Computed values

(Be, Ti)-codoped w-GaN with Be on 16.7% and Ti on 16.7% of cation sites, stress-free, one quasi-random Ga32Be8Ti8N48 cell by LDA (remark: not checked against measurements) => a-axis lattice constant 3.119 Å, c 5.014 Å
Ba-doped SrTiO$_{3}$ perovskite (1 Ba replacing Sr per 4 f.u.), stress-free, space group Pm, pseudocubic axes a ≤ b ≤ c by r2SCAN+rVV10 (remark: not checked against measurements; a lower form of the perovskite cell exists) => a-axis lattice constant 3.917 Å, b-axis length 3.928 Å, lattice constant c 3.928 Å, V/f.u. 60.43 Å³, average inter-octahedral bond angle at the shared anions 175.4 deg, max(abs(α − 90°), abs(β − 90°), abs(γ − 90°)) 0.1 deg
wurtzite Al0.75Sc0.25N with Mg on 8.33% of the cation sites and Zr on 8.33% of the cation sites, stress-free, one quasi-random Al28Sc12Zr4Mg4N48 cell by r2SCAN (remark: not checked against measurements) => a-axis lattice constant 3.303 Å, c 5.017 Å
vacancy-compensated Al-doped Pca2₁ Hf$_{0.75}$Zr$_{0.25}$O$_{2}$, Al on 12.5% of cation sites and vacancies on 3.12% of O sites, stress-free, one quasi-random Hf21Zr7Al4O62 cell by LDA (remark: not checked against measurements) => a-axis lattice constant 5.190 Å, b-axis lattice constant 4.945 Å, c 4.989 Å
rock salt Al0.67Sc0.33N with Ca on 18.8% of the cation sites and compensating vacancies on 6.25% of the N sites, stress-free, one quasi-random Al23Sc16Ca9N45 cell by r2SCAN+rVV10 (remark: not checked against measurements) => a-axis lattice constant 4.457 Å
Li$_{0.909}$Na$_{0.091}$NbO$_{3}$ (space group R3c), 180° domain boundary on (11$\bar{2}$0), the Y wall, one random arrangement of 220 sites by r2SCAN+rVV10 => a-axis length of the single-domain crystal 5.155 Å, monodomain lattice parameter c 13.835 Å
wurtzite Al0.67Sc0.33N with In on 12.5% of the cation sites, stress-free, one quasi-random Al26Sc16In6N48 cell by HSE06 (remark: not checked against measurements) => a-axis lattice constant 3.311 Å, c 5.100 Å
wurtzite AlN with Zn on 8.33% of the cation sites and Zr on 8.33% of the cation sites, (0001) film at +1% biaxial strain, one quasi-random Al40Zn4Zr4N48 cell by r2SCAN (remark: not checked against measurements) => a-axis lattice constant 3.200 Å, c 4.984 Å
TiO$_{2}$ in the rutile structure with La on 2 of the Ti sites and 1 O site left vacant in 16 formula units, lowest arrangement found, stress-free, space group P1, the ideal rutile cell's axes a ≤ b by r2SCAN+rVV10 (remark: not checked against measurements; the rutile cell is partly reconstructed; the rutile cell can't hold a distortion that may lower it) => a-axis lattice constant 4.652 Å, b-axis length 4.721 Å, lattice constant c 3.111 Å, V/f.u. 34.01 Å³, max(abs(α − 90°), abs(β − 90°), abs(γ − 90°)) 4.9 deg
Ruddlesden-Popper Sr3Ti2O7 with 2 Al for Ti and 1 O vacancy in 2 formula units, lowest arrangement found, stress-free, space group Cmmm, the ideal Ruddlesden-Popper cell's axes a ≤ b by PBEsol (remark: not checked against measurements) => a-axis lattice constant 3.808 Å, b-axis length 3.808 Å, lattice constant c 20.254 Å, V/f.u. 146.88 Å³, average inter-octahedral bond angle at the shared anions 167.7 deg
aluminium nitride (AlN) (P6$_{3}$mc, No. 186), wurtzite structure, under a constant hydrostatic tension of 2 GPa by r2SCAN => cell parameter a 3.114 Å, lattice constant c 4.993 Å
wurtzite AlN alloyed with La at 33.3% of the cation sites, (0001) film at +1% biaxial strain, one quasi-random Al32La16N48 cell by LDA (remark: not checked against measurements) => a-axis lattice constant 3.381 Å, c 5.301 Å
Hf-doped SrTiO$_{3}$ perovskite (1 Hf replacing Ti per 4 f.u.), (001) film at -1% biaxial strain, space group P4, pseudocubic axes a ≤ b by r2SCAN+rVV10 (remark: not checked against measurements; functionals give different space groups; for one orientation of the dopants) => a-axis lattice constant 3.906 Å, b-axis length 3.906 Å, lattice constant c 4.003 Å, V/f.u. 61.08 Å³, average inter-octahedral bond angle at the shared anions 169.8 deg
Sc/Nb co-substituted Pca2₁ ZrO$_{2}$ (Sc on 6.25% of cation sites, Nb on 6.25% of cation sites), stress-free, one quasi-random Zr28Sc2Nb2O64 cell by r2SCAN (remark: not checked against measurements) => a-axis lattice constant 5.277 Å, b-axis lattice constant 5.055 Å, c 5.085 Å
Zr-doped BaTiO$_{3}$ perovskite (2 Zr replacing Ti per 8 f.u.), one quasi-random cell, stress-free, space group Cm, pseudocubic axes a ≤ b ≤ c by PBEsol (remark: not checked against measurements) => a-axis lattice constant 4.021 Å, b-axis length 4.021 Å, lattice constant c 4.107 Å, V/f.u. 66.39 Å³, average inter-octahedral bond angle at the shared anions 172.6 deg, max(abs(α − 90°), abs(β − 90°), abs(γ − 90°)) 0.2 deg
rock salt GaN, stress-free by LDA => a-axis lattice constant 4.182 Å
wurtzite ZnO alloyed with Be at 8.33% of the cation sites, (0001) film at -2% biaxial strain, one quasi-random Zn44Be4O48 cell by r2SCAN (remark: not checked against measurements) => a-axis lattice constant 3.124 Å, c 5.235 Å
(Sr, Ti)-codoped w-AlN with Sr on 12.5% and Ti on 12.5% of cation sites, stress-free, one quasi-random Al36Sr6Ti6N48 cell by LDA (remark: not checked against measurements) => a-axis lattice constant 3.217 Å, c 5.074 Å
wurtzite AlN doped with La (16.7% of all cation sites), with the dopants restricted to alternating c-planes, stress-free, Al40La8N48 cell by HSE06 (remark: not checked against measurements) => a-axis lattice constant 3.246 Å, c 5.216 Å
ScPdZn (Cmcm, No. 63), axes a < c < b by r2SCAN => cell parameter a 4.282 Å, cell length b 9.109 Å, lattice constant c 5.245 Å; vs lab value: a = 4.295, b = 9.077, c = 5.279 Å (single crystal, single-crystal X-ray diffraction, on the paper's own axes)
Pca2₁ ZrO$_{2}$, (101) film at 0% biaxial strain by r2SCAN (remark: not checked against measurements) => a-axis lattice constant 5.286 Å, b-axis lattice constant 5.072 Å, c 5.097 Å
wurtzite GaN with Li on 8.33% of the cation sites and Ta on 8.33% of the cation sites, stress-free, one quasi-random Ga40Li4Ta4N48 cell by LDA (remark: not checked against measurements) => a-axis lattice constant 3.192 Å, c 5.130 Å
MoSi2 (I4/mmm), C11b structure, under a constant hydrostatic pressure of 8 GPa by PBEsol => cell parameter a 3.153 Å, lattice constant c 7.748 Å; vs lab value: MoSi2 (tetragonal MoSi2-type, I4/mmm) at ambient pressure: a = 3.205, c = 7.845 Å (powder X-ray diffraction)
polar orthorhombic (Pca21) Hf0.5Zr0.5O2 with La on 6.25% of the cation sites, compensating vacancies on 1.56% of the O sites and uncompensated vacancies on 3.12% of the O sites, stress-free, one quasi-random Hf15Zr15La2O61 cell by LDA (remark: not checked against measurements) => a-axis lattice constant 5.218 Å, b-axis lattice constant 5.017 Å, c 5.041 Å